VB (space group Fm-3m, No. 225)
functional: SevenNet-0 (machine-learned potential)
GH: 107.2 GPa
VRH-averaged elastic modulus E: 281.0 GPa
C11: 659.1 GPa
C12: 41.33 GPa
C44: 42.72 GPa
Hill-averaged Poisson ratio: 0.311

TaSi2 (space group P6/mmm, No. 191)
functional: DFT-r2SCAN
GH: 53.12 GPa
VRH-averaged elastic modulus E: 144.7 GPa
energy relative to the P6422 phase: 533.7 meV per atom
Hill-averaged Poisson ratio: 0.362
experiment: TaSi2 (P6222): Poisson's ratio 0.19 (295 K, resonant ultrasound); TaSi2 (P6422): shear modulus 151 GPa (295 K, resonant ultrasound spectroscopy), Young's modulus 359 GPa (295 K, resonant ultrasound spectroscopy)

Si-XII
functional: DFT-r2SCAN
remark: doubtful
GH: 72.30 GPa
VRH-averaged elastic modulus E: 169.8 GPa
Hill-averaged Poisson ratio: 0.175
calculated Vickers hardness (empirical relation): 10.92 GPa
polycrystalline longitudinal elastic wave velocity vl: 8.456 km/s
polycrystalline transverse sound velocity: 5.309 km/s
experiment: Si (Fd-3m): shear modulus 66.2 GPa, Young's modulus 179 GPa (single crystal, 298 K, whisker), microindentation hardness 1150 kgf/mm², or 11.28 GPa, longitudinal speed of sound 8.43 km/s (approximate, anisotropic), transverse speed of sound 5.41 km/s; Si (amorphous): Poisson's ratio 0.22 (298 K)

GaSc3O6 (space group R-3, No. 148)
functional: SevenNet-l3i5 (machine-learned potential)
GH: 70.57 GPa
VRH-averaged elastic modulus E: 181.6 GPa
C11: 285.3 GPa
C12: 130.8 GPa
C13: 71.64 GPa
C33: 198.3 GPa